Calculated properties

Crystal	Symmetry	System	Method	Remark	Result	expt.
RuPd8	I4/mmm	-	r2SCAN	-	lattice constant a 8.305 Å; lattice constant c 3.906 Å; density 11.74 g/cm³; mean distance to the nearest neighbour 2.741 Å	-
BaRh₂Sn	P6₃/mmc	-3% biaxial strain in the (10-10) plane, other dimensions held	r2SCAN	-	mean distance to the nearest neighbour 2.772 Å; shortest distance from Ba to its first shell of neighbours 3.201 Å; longest distance from Ba to its first shell of neighbours 3.201 Å	-
Co₂PdSi₂	P4/mbm	-	HSE06	-	density of states within about 0.2 eV of the Fermi level 0.336 states/eV per atom	-
Mn2S3	R-3c	at 3 GPa	r2SCAN	-	density of states within about 0.2 eV of the Fermi level 0.430 states/eV per atom; largest spin moment on one atom 2.761 μB	-
Ga5Al3Se7S	P3m1	at 2 GPa	MACE-MPA-0+D3(BJ) (machine-learned potential)	-	volume 23.3 Å³/atom	-
uranium disilicide	P6/mmm	-	HSE06	doubtful: it relaxed to a cell whose proportions differ from the given one's by over 8%	energy of formation -0.23 eV/atom	USi2 (phase not stated): formation enthalpy -129.8 kJ/mol (298 K)
C₄MoV₃	I4/mmm	-	PET-MAD-S 1.6 (machine-learned potential)	-	elastic constant C44 130.5 GPa; Poisson's ratio (Hill average) 0.230; longitudinal speed of sound in a polycrystal 8.382 km/s; transverse speed of sound in a polycrystal 4.964 km/s; elastic Debye temperature 776.8 K	-
Cd₂K₂SSeTe	Cm	-	PBE0	-	calculated smallest direct gap 2.837 eV	-
InGa6As7	R3m	-	HSE06	-	calculated smallest direct gap 0.958 eV	-
Bi₂CuFS₃	P2₁/m	+2% uniaxial strain along [010], other dimensions held	PBEsol	-	mean distance to the nearest neighbour 2.441 Å; shortest distance from S to its first shell of neighbours 2.310 Å; longest distance from S to its first shell of neighbours 2.900 Å	-
MoSi₄Ta₅	P4/m	-	PET-OMat-S (machine-learned potential)	without LO-TO splitting	top optical phonon 457 cm-1	-
BaZn2Bi2	I4/mmm	+1.5% uniaxial strain along [110], other dimensions held	PBEsol	-	density of states within about 0.2 eV of the Fermi level 0.269 states/eV per atom; uniaxial stress, positive in tension 0.856 GPa	-
AlRuTi	Amm2	+1.5% uniaxial strain along [001]	PBEsol	-	density of states within about 0.4 eV of the Fermi level 1.000 states/eV per atom; energy relative to the unstrained cell 1.857 meV/atom; uniaxial stress, positive in tension 2.829 GPa	-
MgRu₄Ti₃	R3̄m	-	r2SCAN	-	lattice constant a 4.349 Å; lattice constant c 21.12 Å; density 8.240 g/cm³; mean distance to the nearest neighbour 2.612 Å; shortest distance from Ru to its first shell of neighbours 2.561 Å; longest distance from Ru to its first shell of neighbours 3.048 Å	-
MAX-phase CGaV₂	-	+2.4% biaxial strain in the (10-10) plane, other dimensions held	HSEsol	-	density of states within about 0.2 eV of the Fermi level 0.418 states/eV per atom; energy relative to the unstrained cell 19.79 meV/atom; mean in-plane stress, positive in tension 10.92 GPa	-
post-aragonite calcium carbonate	-	at 8 GPa	r2SCAN	-	volume 9.7 Å³/atom	CaCO3 (R-3c) at ambient pressure: volume 12.24 Å³/atom (diffraction)